DFT results

- Mg2Ga2O2Se3 [No. 164]: rev-vdW-DF2 mean atomic volume 19 Å3/atom
- Al3Mo2Cu [No. 123], under biaxial strain of -1% in the (001) plane: PET-OMAD-S (machine-learned potential) mean atomic volume 14 Å3/atom
- IrS2 [Pa-3]: DFT-LDA mean atomic volume 15 Å3/atom; vs measured: IrS2 (Pnma): volume = 16.54 Å³/atom (diffraction)
- C2N2 [No. 61], under biaxial strain of +2% in the (001) plane: PET-OMat-S+D3(BJ) (machine-learned potential) mean atomic volume 19 Å3/atom
- V3In2 [No. 166], 2 GPa: DFT (PBEsol) mean atomic volume 16 Å3/atom
- FeCo2Ni5 [Cmmm]: r2SCAN meta-GGA mean atomic volume 11 Å3/atom
- VPd6In [P4/mmm]: HSE06 hybrid DFT mean atomic volume 15 Å3/atom
- Zr3TaNb8 [No. 160]: DFT (PBEsol) mean atomic volume 19 Å3/atom
- AgNa2VSe4 [No. 121]: HSE06 hybrid DFT mean atomic volume 25 Å3/atom
- AgScInAl [Pmmm], +1.5% uniaxial strain along [010]: r2SCAN meta-GGA mean atomic volume 19 Å3/atom
- C7Si [P-4m2]: TM mean atomic volume 7 Å3/atom
- β-TeO3, uniaxial [0001] strain of -0.8%: PET-OMAD-S (machine-learned potential) mean atomic volume 12 Å3/atom; vs measured: unstrained TeO3 (R-3c): volume = 11.27 Å³/atom (diffraction)